compound & symmetry & observed & method & enthalpy of formation [eV/atom] \\
\hline
Cu₂LaNaP₂ & #194 & - & r2SCAN meta-GGA & -0.82 \\
Cu3BSe3 & R3c & - & r2SCAN meta-GGA & -0.07 \\
Sr3Fe3O8 & Cm & - & r2SCAN meta-GGA & -2.34 \\
ordered NbI₃.₅Br₀.₅ & #8 & - & r2SCAN+D4 & -0.65 \\
KPbO2 & R-3m & - & r2SCAN+rVV10 & -1.29 \\
Ti₂Sb & #139 & - & DFT (PBE) & -0.47 \\
Ba2FeH6 & Fm-3m & - & r2SCAN meta-GGA & -0.54 \\
WTiC₂ & #141 & - & r2SCAN meta-GGA & -0.50 \\
Sr2CoMnO6 & I4/mmm & - & r2SCAN+U & -2.19 \\
CaNi3 & R-3m & - & r2SCAN meta-GGA & -0.12 \\
A-site-ordered perovskite Fe₄Cu₃GdO₁₂ & - & - & r2SCAN+U & -1.60 \\
Mn2WO6 & P312 & - & r2SCAN+U & -2.07 \\
KSiF5·H2O & Cm & - & r2SCAN+rVV10 & -2.75 \\
FeCoBa₂O₆ & #99 & - & r2SCAN+U & -1.98 \\
4H-PbI2 & P63mc & PbI2 (P-3m1): formation enthalpy = -175 kJ/mol, or -0.606 eV per atom & r2SCAN+rVV10 & -0.73 \\
FeCa₂O₄ & #139 & - & r2SCAN+U & -2.53 \\